Simulation summary

| Formula | Symmetry | System | Functional | Remark | Result | experiment |
|---|---|---|---|---|---|---|
| RuCoPdSi6 | P3m1, no. 156 | - | PBE | - | density of states within about 0.2 eV of the Fermi level 0.343 states/eV per atom | - |
| Y3Ni6Ga2 | Im-3m | - | PBE | - | volume 16.0 Å³/atom | - |
| Ni2NBr | P3m1, no. 156 | - | LDA | - | bulk modulus 126 GPa | - |
| MgP2Mo2O10 | P1 | - | PBE | - | largest spin moment on one atom 1.752 μB | - |
| W5Te8 | P-3m1, no. 164 | - | PBE | - | density 10.21 g/cm³; mean distance to the nearest neighbour 2.724 Å; lattice constant a 7.268 Å; lattice constant c 6.895 Å; mean distance from the W site to its first shell of neighbours 2.830 Å | - |
| zinc-blende ZnS | F-43m | - | LDA | - | calculated band gap 2.15 eV | band gap 3.8 eV (cubic, single crystal) |
| HfNb3N4 | Pm-3m, no. 221 | - | PET-OMAD-S (machine-learned potential) | - | energy of formation -1.37 eV/atom | - |
| NbSnO4 | P2/c, no. 13 | - | PBEsol | - | mean distance from the Sn site to its 7 nearest neighbours 2.328 Å | - |
| In3P2As | Cc, no. 9 | -0.5% [001] uniaxial strain | PET-OMat-S+D3(BJ) (machine-learned potential) | - | volume 26.5 Å³/atom | - |
| Cd4Hg2SSe5 | P3m1 | -1% uniaxial strain along [0001] | Stillinger-Weber (force field) | - | energy relative to the unstrained cell 0.670 meV/atom; uniaxial stress, positive in tension -0.796 GPa | - |
| ordered Pb4CdS2.5Te2.5 | Cm, no. 8 | -2% [100] uniaxial strain | HSE06@PBE | - | calculated smallest direct gap 1.353 eV | - |
| ScAgOSe | I41md | - | MACE-MPA-0+D3(BJ) (machine-learned potential) | - | energy of formation -1.48 eV/atom | - |
| Cd3SSeTe | P3m1, no. 156 | - | PBEsol | - | elastic constant C44 12.70 GPa; Poisson's ratio (Hill average) 0.364; longitudinal speed of sound in a polycrystal 3.536 km/s; transverse speed of sound in a polycrystal 1.636 km/s; elastic Debye temperature 178.9 K | - |
| B2NAs | C2/m, no. 12 | - | rev-vdW-DF2 | - | density 4.196 g/cm³; mean distance to the nearest neighbour 1.634 Å; lattice constant a 13.08 Å; lattice constant b 2.615 Å; lattice constant c 5.370 Å; β of the conventional cell 107.7 ° | - |
| In3PSb2 | I4/mmm | +0.8% uniaxial strain along [100] | PBE | - | density of states within about 0.2 eV of the Fermi level 0.614 states/eV per atom; energy relative to the unstrained cell 0.216 meV/atom; uniaxial stress, positive in tension 0.316 GPa | - |
| ordered Ga0.5Al0.5N | Pmn21, no. 31 | +3% (100) biaxial strain | PBEsol | - | lattice constant a 3.096 Å; lattice constant b 5.613 Å; lattice constant c 5.245 Å; density 4.544 g/cm³; mean distance to the nearest neighbour 1.928 Å; shortest distance from N to its first shell of neighbours 1.918 Å | - |
| RuRhCo2 | P3m1, no. 156 | - | revPBE | - | density of states within about 0.2 eV of the Fermi level 1.046 states/eV per atom; mean Fermi velocity 3.635 10⁵ m/s; spin polarisation near the Fermi level -7.99 %; largest spin moment on one atom 1.719 μB | - |
| AuAgIn | R3m | - | PBE | doubtful: it includes the strain energy of another functional's geometry | energy of formation -0.01 eV/atom | - |
| HfS2 | P42/nmc, no. 137 | - | PBE | - | lowest optical phonon at the zone centre (negative if imaginary) -74.82 cm⁻¹ | - |
| α′-Ga2S3 | Cc, no. 9 | - | PBE+D3 | without LO-TO splitting | top optical phonon 389 cm-1 | highest zone-centre phonon 407 cm⁻¹ (powder, Raman scattering) |
| ordered Ge0.75Si0.25O2 | P2, no. 3 | - | PBE | - | lattice constant a 4.309 Å; lattice constant b 5.331 Å; lattice constant c 4.760 Å; density 5.680 g/cm³; mean distance to the nearest neighbour 1.841 Å; β of the conventional cell 90.73 ° | - |
| Mn2Co3NiO6 | C2/m | - | PBE+U | - | energy of formation -1.32 eV/atom | - |
| Pb3CdTe4 | I4/mmm, no. 139 | - | GFN1-xTB (tight binding) | - | volume 29.9 Å³/atom | - |
| Pb2ZrGeN4 | Cm, no. 8 | at a pressure of 20 GPa | PBEsol | - | longest distance from Ge to its first shell of neighbours 1.832 Å; change in volume -15.29 % | - |
| GeCO4 | F-43m | - | HSE06@PBE | - | calculated band gap 5.15 eV | - |
| ordered LiCl0.75Br0.25 | R-3m, no. 166 | at a pressure of 4 GPa | HSE06 | - | calculated band gap 6.73 eV | - |
| tetragonal CsO2 | - | -2.4% (001) biaxial strain | LDA | without LO-TO splitting | top optical phonon 1202 cm-1 | unstrained CsO2 (I4/mmm): highest zone-centre phonon 1134 cm⁻¹ (powder, 295 K, Raman) |
| Al2AsN | P4/mmm, no. 123 | -3% [100] uniaxial strain | PET-MAD-S 1.6 (machine-learned potential) | - | energy relative to the unstrained cell 10.40 meV/atom; uniaxial stress, positive in tension -8.188 GPa | - |
| Zr4AgCu | C2/m | +1.5% uniaxial strain along [010] | r2SCAN | - | longest distance from Zr to its first shell of neighbours 3.602 Å; mean transverse strain -0.506 % | - |
| GeSi3O8 | C2 | -1% biaxial strain in the (001) plane | HSE06@PBE | - | calculated band gap 6.57 eV | - |
| WMo2S6 | Cm | -1.5% uniaxial strain along [010] | PBE+D3(BJ) | - | longest distance from Mo to its first shell of neighbours 2.412 Å; mean transverse strain 0.318 % | - |
| Mg3AlGaO6 | R3m, no. 160 | - | PBEsol | - | volume 10.9 Å³/atom | - |